{"compound": "ordered ZnSiPSb₀.₅As₀.₅", "space_group": "P1", "method": "MACE-MPA-0 (machine-learned potential)", "volume per atom [Å³/atom]": 22.1}
{"compound": "ordered Ag₂ZnSiSe₁.₅S₂.₅", "space_group": "P1", "system": "+4.5% uniaxial strain along [100]", "method": "PET-OMAD-S (machine-learned potential)", "volume per atom [Å³/atom]": 21.7}
{"compound": "ordered Hf₂Se₀.₅S₀.₅", "space_group": "P-6m2", "method": "PET-MAD-S 1.6 (machine-learned potential)", "volume per atom [Å³/atom]": 20.1}
{"compound": "Cd1 Cs1 Na1 O2", "space_group": "C2/m", "method": "B3LYP", "volume per atom [Å³/atom]": 19.9}
{"compound": "Sn2GeSe3", "space_group": "Cm", "method": "PET-MAD-S 1.6 (machine-learned potential)", "volume per atom [Å³/atom]": 26.7}
{"compound": "Mg1 Pb2 S4 Sn1", "space_group": "P2/m", "method": "hybrid DFT (HSE06)", "volume per atom [Å³/atom]": 23.9}
{"compound": "Pb5Te3SSe", "space_group": "Cm", "method": "SevenNet-0 (machine-learned potential)", "volume per atom [Å³/atom]": 32.6}
{"compound": "orthorhombic iron(II) disulfide", "lab value": "volume 13.61 Å³/atom (diffraction)", "method": "WC", "volume per atom [Å³/atom]": 13.2}